Calculations on dilute-limit Zr incorporation in CN3Ti4 (R-3m, #166) with r²SCAN yield an enthalpy of solution of Zr of -1.65 eV, a ΔH_sol(Zr) at saturation of 0.53 eV and a volume change per Zr solute atom of 5.9 Å3.
Calculations on the point defect Va_O^{0} in HgHo2O4 (C2/m, #12) with r²SCAN (remark: 4f moments left out) yield a change in net magnetic moment per vacancy of 0.00 μ_B.
With r2SCAN, with HSE06's ε∞, we obtain for IrO16Si7 (C2, #5) an ω_max(Γ) with LO–TO splitting of 1250 1/cm.
With HSE06+D3, we obtain for ordered MgTe0.75S0.25 (Pmm2, #25) a V/N of 29 Å³/atom.
With r²SCAN, we obtain for Ba2CrO6Sb (P63/mmc, #194) a V/N of 14 Å³/atom.
With RPBE, we obtain for Bi5Cd2In(0 1 0) surface (Cm, #8) a work function Φ of 4.1 eV.
With r2SCAN+rVV10, we obtain for B4Pa (P4/mbm, #127) (without spin polarization) a calculated band-gap energy of 0.0 eV.
Calculations on the point defect C_i in Al2O5Sr2 (Ima2, #46) with r2SCAN, against HSE06's band edges yield a donor depth below Ec of 1.85 eV, an acceptor charge transition level referenced to the VBM of 3.03 eV and a depth of the defect's deepest level from the nearer band edge of 2.26 eV.
Calculations on bowieite (rhodium sesquisulfide) with r²SCAN yield a V/N of 16 Å³/atom. Measurements on it find a volume of 15.54 Å³/atom (diffraction).
With r2SCAN+rVV10, we obtain for NiAs-type zirconium monotelluride a V/N of 24 Å³/atom. As measured, ZrTe (P63/mmc) has a volume of 22.75 Å³/atom (diffraction).
Calculations on the (101) surface of Ca2HfO4 (Pbam) with r²SCAN yield a surface formation energy of 1.3 J/m².
Calculations on α-ThSi2-type strontium disilicide with r²SCAN yield a V/N of 23 Å³/atom. In experiments on SrSi2 (I41/amd), the volume is 22.63 Å³/atom (diffraction).